PET-MAD-S 1.6 (machine-learned potential) gives tetragonal TiMo4 in I4/m, no. 87 a volume per atom of 15.8 Å³/atom.
MS2 predicts that orthorhombic CuAlSnSe4 in Imma, no. 74 has a volume per atom of 22.0 Å³/atom.
r2SCAN+D3(BJ) gives InGaS2 in P3m1 a volume per atom of 23.8 Å³/atom.
DFT-PBEsol gives orthorhombic MoRe2B4 in Immm, no. 71 a volume per atom of 9.4 Å³/atom.
DFT-HSE06 gives monoclinic Cu2ZnSiS4 (copper zinc silicon sulfide) in Pc, no. 7 (-1.5% strain applied along the [100] axis) a volume per atom of 18.2 Å³/atom. When unstrained Cu2ZnSiS4 (Pmn21) is measured, the volume is 18.26 Å³/atom (296 K, diffraction).
SevenNet-0 (machine-learned potential) predicts that tetragonal ZrTa2C3 in I4/mmm, no. 139 has a volume per atom of 11.8 Å³/atom.
DFT-PBEsol gives monoclinic SrLi2Se2 in C2/c, no. 15 a volume per atom of 24.0 Å³/atom.
HSE06+D3 gives trigonal TiPt2S3Se3 in P3m1, no. 156 (-0.8% isotropic strain within the (0001) plane) a volume per atom of 20.6 Å³/atom.
DFT (LDA) predicts that NiAs-type IrSn in P63/mmc, no. 194 (+1.5% isotropic strain within the (11-20) plane) has a volume per atom of 19.2 Å³/atom. In experiments on unstrained IrSn (P63/mmc), the volume is 19.05 Å³/atom (diffraction).
BLYP gives CsCl-type VRu (at 4 gigapascals) a volume per atom of 13.9 Å³/atom. Experiment gives VRu (Pm-3m) at ambient pressure a volume of 13.37 Å³/atom (diffraction).
PET-OMat-S (machine-learned potential) gives β-manganese pyrovanadate a volume per atom of 13.3 Å³/atom. As measured, it has a volume of 12.85 Å³/atom (diffraction).
DFT-PBEsol gives orthorhombic HfPtGe in Pnma, no. 62 a volume per atom of 16.5 Å³/atom.
BEEF-vdW gives rhombohedral C (carbon) in R-3m, no. 166 a volume per atom of 9.7 Å³/atom. In experiments on C (Fd-3m), the volume is 5.67 Å³/atom (323 K, diffraction).
DFT-PBEsol gives trigonal Cd3MgS3Te in P3m1, no. 156 (at 4 gigapascals) a volume per atom of 24.6 Å³/atom.
PET-OMat-S (machine-learned potential) predicts that SrFeSn3 in I4mm has a volume per atom of 25.7 Å³/atom.
DFT-PBEsol gives tetragonal LiIn5S4Se4 in P-42m, no. 111 (-2% strain applied along the [110] axis) a volume per atom of 25.7 Å³/atom.